Simulation summary

| compound | symmetry | experiment | method | remark | result |
|---|---|---|---|---|---|
| As2S6Zr | P4_2/m, no. 84 | - | r2SCAN | - | average electronic part of the relative permittivity 6.266; isotropically averaged refractive index n(λ → ∞) 2.503 |
| ordered In0.5Ga0.5AlO3 | R3, no. 146 | - | PBEsol | - | average electronic part of the relative permittivity 3.994; isotropically averaged refractive index n(λ → ∞) 1.998; optical birefringence (extraordinary minus ordinary) -0.048 |
| ordered Ga0.5Al0.5N | R3m, no. 160 | Ga0.5Al0.5N (alloy, P63mc): electronic permittivity 4.4 (film, in the basal plane, infrared ellipsometry) | r2SCAN | - | average electronic part of the relative permittivity 4.810; isotropically averaged refractive index n(λ → ∞) 2.193; optical birefringence (extraordinary minus ordinary) -0.002 |
| MgNaSb | Cmc2_1, no. 36 | - | PBEsol | doubtful | average electronic part of the relative permittivity 9.075; isotropically averaged refractive index n(λ → ∞) 3.012 |